Simulation summary

With PET-OMat-S (machine-learned potential), we obtain for Co2CuNi [P3m1, no. 156] (remark: without LO-TO splitting) a highest zone-center phonon frequency of 295 cm-1. With HSE06@PBE, we obtain for a two-dimensional crystal of GaTe (+1.2% biaxial strain in its plane) a calculated band gap of 2.09 eV. Calculations on Mg2SSe [P-4m2, no. 115] with PBEsol yield a bulk modulus of 53 GPa. Calculations on wurtzite AlSb [P63mc] (started as wurtzite) with SevenNet-0 (machine-learned potential) yield an energy relative to the rocksalt structure of -174.3 meV/atom. As measured, LaLuO3 (Pnma) has an optical gap of 5.6 eV (at an unstated temperature, on a single crystal). With WC, we obtain for LaLuO3 [P3m1, no. 156] (-0.8% uniaxial strain along [0001]) a calculated band gap of 3.99 eV. As measured, In0.5Ga1.5O3 (alloy, monoclinic beta-Ga2O3 type (dominant), C2/m) has a band gap of 4.55 eV (film). With PBE0@PBE, we obtain for Ga3InO6 [R3, no. 146] (-2.4% biaxial strain in the (0001) plane, other dimensions held) a calculated smallest direct gap of 5.085 eV. Experimentally, unstrained Nb2O5 (B, C2/c) has a refractive index of 2.64 (at 632.8 nm). Calculations on Nb2O5 [Pbam] (+1% uniaxial strain along [010]) with PBEsol yield a lowest optical phonon at the zone centre (negative if imaginary) of 47.17 cm⁻¹, a mean electronic relative permittivity of 4.424 and a long-wavelength refractive index (mean over directions) of 2.103. When unstrained O3SrTi (Pm-3m) is measured, the volume is 11.91 Å³/atom (diffraction). Calculations on cubic O3SrTi (-2% biaxial strain in the (111) plane) with LDA yield a volume of 11.2 Å³/atom. With r2SCAN+rVV10, we obtain for CoFe2Pd5 [P4/mmm, no. 123] a net magnetic moment of 1.30 μB/atom. With SevenNet-0 (machine-learned potential), we obtain for MnNi2P2Sc [Pmn21, no. 31] (+1% biaxial strain in the (001) plane) an energy relative to the unstrained cell of 1.343 meV/atom and a mean in-plane stress, positive in tension of 1.663 GPa. With WC, we obtain for KLiTaNbO6 [C2] (remark: doubtful) a hole mass (harmonic mean over directions) of 1.746 m_e. Calculations on Co3Cu [R-3m, no. 166] with SevenNet-0 (machine-learned potential) yield an elastic constant C44 of 15.17 GPa and a Poisson's ratio (Hill average) of 0.391. Calculations on GeSbScSe4 [I-4m2, no. 119] (+2.4% uniaxial strain along [001]) with PET-OMat-S (machine-learned potential) yield an energy relative to the unstrained cell of 4.662 meV/atom and a uniaxial stress, positive in tension of 2.334 GPa. With MACE-MPA-0 (machine-learned potential), we obtain for Ti2IrCu [P4/mmm] a formation energy of -0.46 eV/atom. Calculations on Ga3O7P [R3m, no. 160] with PBE (remark: doubtful) yield a hole mass (harmonic mean over directions) of 3.485 m_e. With PBEsol, we obtain for GeSi3O8 [Cmmm] a calculated band gap of 3.87 eV. Experiment gives CSi (3C, F-43m) a formation enthalpy of -62.7 kJ/mol (298 K). Calculations on CSi [P-6m2, no. 187] with PBEsol yield a formation energy of 0.96 eV/atom. With PBE+D3(BJ), we obtain for MoSe4W [Pmma, no. 51] (+0.5% biaxial strain in the (001) plane) (remark: doubtful) a static dielectric constant of 13.9. Calculations on Cs4Sb3Br3 [Cm] with SCAN yield a density of states within about 0.2 eV of the Fermi level of 0.539 states/eV per atom. With PBE, we obtain for Hf2Ni21B6 [Fm-3m] a net magnetic moment of 0.00 μB/atom. In experiments on F2Zn (P42/mnm), the volume is 11.56 Å³/atom (293 K, diffraction). Calculations on rutile F2Zn with SevenNet-l3i5 (machine-learned potential) yield a volume of 12.2 Å³/atom. Calculations on WReSSe3 [P3m1] (at 1 GPa) with PBE+D3(BJ) yield a change in volume of -2.331 %. As measured, unstrained N4Si3 (P31c) has an optical gap of 5.6 eV (powder, diffuse reflectance edge). With HSE06+D4, we obtain for alpha-N4Si3 [P31c, no. 159] (-0.5% biaxial strain in the (11-20) plane) a calculated band gap of 6.05 eV. Calculations on O4SiZr [P21, no. 4] (on the lattice of GeSiO4) with PBE yield a mean distance to the nearest neighbour of 1.740 Å and a mean distance from the Zr site to its 4 nearest neighbours of 1.971 Å.